According to PBE+D3(BJ), Al2BiBr (Cm, No. 8) has a D_calc of 5.049 g cm⁻³, an avg. NN distance r_NN of 2.614 Å, a lattice parameter along the a axis of 16.07 Å, a lattice parameter b of 4.323 Å, a unit-cell parameter c of 10.16 Å and an interaxial angle β in the conventional cell of 106.6 deg.

According to DFT (PBEsol), VO (Cmcm, No. 63) has a D_calc of 6.537 g cm⁻³, an avg. NN distance r_NN of 2.073 Å, a lattice parameter along the a axis of 2.650 Å, a lattice parameter b of 4.577 Å, a unit-cell parameter c of 5.609 Å and an average O-site bond length (6 nearest neighbors) of 2.074 Å. When VO (rock-salt, Fm-3m) is measured, the density is 5.758 g/cm³ (287 K).

According to DFT (PBEsol), MgHgZnTe3 (C222, No. 21) has a D_calc of 5.848 g cm⁻³, an avg. NN distance r_NN of 2.718 Å, a lattice parameter along the a axis of 6.310 Å, a lattice parameter b of 19.27 Å and a unit-cell parameter c of 6.289 Å.

According to DFT-LDA, TiAlO3 (R3c, No. 161) has a D_calc of 4.435 g cm⁻³, an avg. NN distance r_NN of 1.881 Å, a lattice parameter along the a axis of 4.913 Å, a unit-cell parameter c of 13.20 Å and an average Ti-site bond length (6 nearest neighbors) of 2.021 Å.

According to DFT (PBE), double perovskite Ba2YTaO6 (Fm-3m, No. 225) ([110] axis strained uniaxially by -2%) has a D_calc of 6.960 g cm⁻³, an avg. NN distance r_NN of 2.217 Å, a minimum distance from O to its nearest neighbors of 2.002 Å, a largest O–ligand distance in the first coordination shell of 2.254 Å and an average Poisson strain of 0.575 %.

At the DFT (PBE) level, α′-Ag3In (Pm-3m, No. 221) shows a D_calc of 9.576 g cm⁻³, an avg. NN distance r_NN of 2.995 Å, a lattice parameter along the a axis of 4.236 Å and an average Ag-site bond length (12 nearest neighbors) of 2.995 Å. Measurements on Ag3In (Pm-3m) find a = 4.144 Å (diffraction).

At the DFT (PBEsol) level, MgCd2HgO4 (R3m, No. 160) shows a D_calc of 6.911 g cm⁻³, an avg. NN distance r_NN of 2.109 Å, a lattice parameter along the a axis of 3.471 Å, a unit-cell parameter c of 35.49 Å and an average Hg-site bond length (4 nearest neighbors) of 2.245 Å.

According to PBE+D3(BJ), SnSeTe (P3m1, No. 156) has a D_calc of 6.636 g cm⁻³, an avg. NN distance r_NN of 2.892 Å, a lattice parameter along the a axis of 4.117 Å, a unit-cell parameter c of 5.545 Å and an average Sn-site bond length (6 nearest neighbors) of 2.912 Å.

At the DFT (PBE) level, Ga2AlBN2As2 (P3m1, No. 156) shows a D_calc of 4.929 g cm⁻³, an avg. NN distance r_NN of 1.945 Å, a lattice parameter along the a axis of 3.442 Å, a unit-cell parameter c of 11.66 Å and an average distance from the B site to the atoms in its nearest-neighbour shell of 1.580 Å.

At the PBE+D3(BJ) level, Sb2SeTe2 (R3m, No. 160) shows a D_calc of 6.494 g cm⁻³, an avg. NN distance r_NN of 2.953 Å, a lattice parameter along the a axis of 4.190 Å, a unit-cell parameter c of 29.15 Å and a min. NN distance for Sb of 2.842 Å.

At the DFT (PBEsol) level, CaSnTi2O6 (P4mm, No. 99) shows a D_calc of 4.729 g cm⁻³, an avg. NN distance r_NN of 1.960 Å, a lattice parameter along the a axis of 3.798 Å, a unit-cell parameter c of 8.531 Å and an average Sn-site bond length (8 nearest neighbors) of 2.585 Å.

According to DFT (PBEsol), ZrTaV2Si4 (Pmmm) has a D_calc of 6.899 g cm⁻³, an avg. NN distance r_NN of 2.537 Å, a lattice parameter along the a axis of 3.476 Å, a lattice parameter b of 4.468 Å, a unit-cell parameter c of 7.537 Å and an average Zr-site bond length (12 nearest neighbors) of 2.795 Å.